DFT results

AgScTe$_2$(10$\bar{1}$0) slab (P$\bar{3}$m1), 10.8 Å film
functional: HISS+SOC
remark: doubtful: it includes the strain energy of another functional's geometry
surface energy σ: 0.47 J/m²

GaCu$_2$RhSc$_4$ (R$\bar{3}$m)
functional: DFT-PBEsol
remark: without LO-TO splitting
ω$_{max}$(Γ): 249 1/cm

Rh$_3$Ti$_4$ (R$\bar{3}$), neutral vacancy on the Rh sublattice, 28-atom cell
functional: DFT-r2SCAN
mean outward displacement of first-shell atoms from the defect site: -0.084 Å
maximum host-atom displacement Δr$_{max}$: 0.098 Å

InSc$_6$YN$_8$ (P4/mmm)
functional: DFT-r2SCAN
unit cell dimension a: 4.591 Å
lattice parameter c: 9.156 Å

Ga$_2$Te$_5$ (I4/m)
functional: DD-r²SCANH
calculated largest spacing between adjacent energy levels near the Fermi level: 1.652 eV
calculated E$_{LUMO}$ − E$_{HOMO}$: 1.652 eV
experiment: Ga2Te5 (I4/m): smallest direct gap = 1.36 eV (film, optical absorption corrected for scattering)

Ru$_2$CrV (P4/mmm)
functional: r²SCAN-L
N(E) within ~0.4 eV of E$_F$: 1.105 states/eV per atom
spin polarization ratio near the Fermi energy: 59.66 %
max. atomic spin moment m$_s$: 2.543 μ_B
energy of mixing ΔE$_{mix}$ (reference states: VRu and CrRu, both in space group Pm$\bar{3}$m): -57.31 meV per atom

delafossite CuAlO2 (R-3m), Co substituting for Cu, 1 in 16
functional: AM05
net spin magnetic moment per cell: 1.999 μ_B
max. atomic spin moment m$_s$: 1.927 μ_B

HfZr2S5Te (P1)
functional: CAM-B3LYP
remark: doubtful: it includes the strain energy of another functional's geometry
energy of mixing ΔE$_{mix}$ (reference states: Hf$_3$S$_5$Te and Zr$_3$S$_5$Te, both in space group R3): 0.280 meV per atom